Calculated properties

At the vdW-DF2 level, GaV4S8 (F-43m) shows a formation energy of -1.0 eV per atom.
At the DFT (r2SCAN) level, A15 Mo$_3$Al (Pm$\bar{3}$n, #223) shows a cohesive energy E$_{coh}$ of 5.37 eV per atom.
At the r²SCAN+D3 level, GdPt2 (Fd-3m) shows a V/N of 19 Å3/atom. In experiments on it, the volume is 18.54 Å³/atom (diffraction).
According to rVV10, cementite (Fe$_3$C) has a stiffness matrix element C33 of 268 GPa, a stiffness matrix element C44 of 13.4 GPa and a stiffness matrix element C66 of 124 GPa.
According to revPBE, 2H-SnS$_2$ (remark: it relaxed far from the starting structure; the highest of several in any direction) has a LO(Γ) frequency of 338 cm^-1.
According to BEEF-vdW, monoclinic Ga$_2$S$_3$ has a V/N of 23 Å3/atom. Measurements on it find a volume of 21.34 Å³/atom (294 K, diffraction).
At the revPBE+D3 level, TmIn$_3$ (Pm$\bar{3}$m, #221) shows an a-axis lattice constant of 4.539 Å. In the lab, TmIn3 (Pm-3m) shows a = 4.549 Å (diffraction).
According to rev-vdW-DF2, Ba2YInSe5 (Cmc21) has an a-axis lattice constant of 4.275 Å, a lattice constant b of 18.770 Å and a cell length c of 13.309 Å. Experiment gives it a = 4.252, b = 18.74, c = 13.271 Å (153 K, diffraction, on the paper's own axes).
According to r²SCAN0, Rb$_2$CO$_3$ (P2$_1$/c, #14) has an a-axis lattice constant of 5.840 Å, a lattice constant b of 9.998 Å, a cell length c of 7.384 Å and an angle β between lattice vectors a and c of 98.02 deg.
According to DFT (PBE), B2 LuPd has a V/N of 21 Å3/atom. Experimentally, LuPd (Pm-3m) has a volume of 19.91 Å³/atom (diffraction).
According to HSEsol, SrAuSi$_3$ (I4mm, #107) has a formation energy of -0.4 eV per atom.
At the LC-ωPBE level, Ba$_3$Zr$_2$S$_7$ (P4$_2$/mnm, #136) (r2SCAN+rVV10 optimized structure) shows a calculated band gap E$_g$ of 6.2 eV. In experiments on Ba3Zr2S7 (P42/mnm), the band gap is 1.28 eV (single crystal, 295 K, photoluminescence peak).